Li$_2$ScSbS$_4$ (#10) by r²SCAN -> volume per atom 19.3 A^3/atom
CrIr (P4/mmm), (101) surface, 4.3 Å film by r²SCAN (remark: doubtful: the cells may be in different spin or electronic states, so their differences needn't come from the stated change) -> average DOS within approximately ±0.2 eV of the Fermi level 0.956 states/eV per atom
LaNbMnGe$_2$ (#119) by GGA-PBEsol -> bulk modulus K 97 GPa
BaCa2Zn2Ga2 (R-3m), neutral Ga vacancy, 28-atom cell by GGA-PBEsol -> mean radial shift ⟨Δr⟩ of the defect's first neighbours (negative if inward) 0.268 Å, maximum host-atom displacement 0.323 Å
Ca$_2$Ni$_3$As$_4$ (#99), substitutional lead impurity at the arsenic site (5-fold site), substituted fraction x = 1/16 by DFT-LDA -> average DOS within approximately ±0.4 eV of the Fermi level 0.525 states/eV per atom
LaYTa$_2$O$_8$ (#5), substitutional niobium impurity at the tantalum site (site 1 of 2), substituted fraction x = 1/4 by r²SCAN -> substitution energy E$_{sub}$ 0.43 eV
ordered In$_{0.5}$Al$_{0.5}$P (#115), neutral argon interstitial defect, 32-atom host supercell by mBJ -> calculated largest gap near E$_F$ 2.266 eV, calculated HOMO-LUMO energy gap ΔE$_{HL}$ 2.266 eV; vs observed: In0.5Al0.5P (alloy, F-43m): smallest direct gap 2.69 eV (film, 5 K)
RbTlI$_2$ (#160), substitutional mercury impurity at the thallium site, substituted fraction x = 1/7 by DFT-LDA -> calculated largest gap near E$_F$ 1.609 eV, calculated HOMO-LUMO energy gap ΔE$_{HL}$ 0.094 eV